According to PBEsol, RaSrCaFeS6 (#216) has a density of states within about 0.2 eV of the Fermi energy of 0.727 states/eV per atom, a spin polarization around the Fermi energy of -39.75 % and a maximum atom-resolved spin moment of 1.958 Bohr magnetons. At the HSE03 level, Rh6PdPt (#65) shows a density of states within about 0.2 eV of the Fermi energy of 1.128 states/eV per atom. According to rVV10, Ni2Se (Cmcm) (+1% uniaxial strain along [001]) has a density of states within about 0.2 eV of the Fermi energy of 1.217 states/eV per atom, an E_strain of 0.431 meV per atom and a uniaxial stress (tension positive) of 0.847 GPa. At the SOGGA level, AgSbTe2 (#38) shows a density of states within about 0.2 eV of the Fermi energy of 0.417 states/eV per atom, a ⟨vF⟩ of 6.857 10⁵ m/s, a G_VRH of 20.80 GPa, a Young's modulus (Voigt–Reuss–Hill average) of 56.48 GPa, a Poisson's ratio from the Hill-averaged bulk and shear moduli of 0.358 and a longitudinal wave velocity of the polycrystalline aggregate of 3.488 km s⁻¹. Experiment gives AgSbTe2 (alloy, Fm-3m) a longitudinal speed of sound of 2.758 km/s (97% dense, ultrasonic pulse-echo). According to PBEsol, ordered Mg1.5Cd0.5Ag (#123) (remark: doubtful: the k-mesh, or the interpolation on it, may be too coarse) has a density of states within about 0.2 eV of the Fermi energy of 0.276 states/eV per atom. According to PBEsol, ordered Hg0.5Cd0.5S0.75Se0.25 (#123) has a density of states within about 0.2 eV of the Fermi energy of 0.274 states/eV per atom. At the LDA level, S (I4/mmm) (at 3 GPa) shows a density of states within about 0.2 eV of the Fermi energy of 0.304 states/eV per atom and a ⟨vF⟩ of 9.322 10⁵ m/s. According to LDA, ZrPdPtTl (#216) has a density of states within about 0.2 eV of the Fermi energy of 0.641 states/eV per atom and a ⟨vF⟩ of 4.512 10⁵ m/s. At the PBEsol level, Mn2Ni2Au (#127) shows a density of states within about 0.2 eV of the Fermi energy of 0.735 states/eV per atom, a spin polarization around the Fermi energy of 26.23 % and a maximum atom-resolved spin moment of 3.183 Bohr magnetons. At the PBEsol level, Ta2W3C2N3 (#38) ((010) in-plane biaxial strain of -4.5%) (remark: doubtful: the k-mesh, or the interpolation on it, may be too coarse) shows a density of states within about 0.2 eV of the Fermi energy of 0.184 states/eV per atom. At the OFR2 level, TaTiRu2 (#51) (+1.5% biaxial strain in (010), no Poisson relaxation) shows a density of states within about 0.2 eV of the Fermi energy of 0.646 states/eV per atom. At the TASK level, Pt2NiAg3 (#12) (constrained to the Pt2NiCu3 lattice) shows a density of states within about 0.2 eV of the Fermi energy of 0.437 states/eV per atom.